Calculated properties

Task: estimate the PET-OMAD-S (machine-learned potential) result for Lu (space group P63/mmc, no. 194).
Answer: bulk modulus 48 GPa
In experiments on it, the bulk modulus is 47.6 GPa (CRC handbook value).

Task: estimate the DFT-PBEsol result for ScInN2 (space group R-3m, no. 166).
Answer: bulk modulus 196 GPa

Task: estimate the DFT-PBEsol result for ScAu2Mg (space group Fm-3m, no. 225).
Answer: bulk modulus 108 GPa

Q: What does PET-OMAD-S (machine-learned potential) give for Na4H3Cl (space group Pm-3m)?
A: The bulk modulus is 24 GPa.